Task: estimate the DFT-PBEsol result for Al3Co2Ta [Cmmm].
Answer: V/N 13 Å³ per atom

Q: What does HSEsol give for Au5Lu [F-43m]?
A: The V/N is 19 Å³ per atom.

Task: estimate the SCAN+rVV10 result for Pt9Al2In [P-3m1].
Answer: V/N 15 Å³ per atom

Task: estimate the optB86b-vdW result for Li3NbO4 [I-42m].
Answer: V/N 11 Å³ per atom
Experimentally, Li3NbO4 (C2/m) has a volume of 9.39 Å³/atom (20 K, diffraction).

Q: What does DFT-r2SCAN give for ordered Mg0.75Zn0.25Te [R-3m]?
A: The V/N is 26 Å³ per atom.

Q: What does DFT-r2SCAN give for WV2N [C2/m]?
A: The V/N is 12 Å³ per atom.

Task: estimate the DFT (LDA) result for As2B5P2Sb [R3m].
Answer: V/N 13 Å³ per atom

Q: What does DFT-PBEsol give for NbW [Imma]?
A: The V/N is 16 Å³ per atom.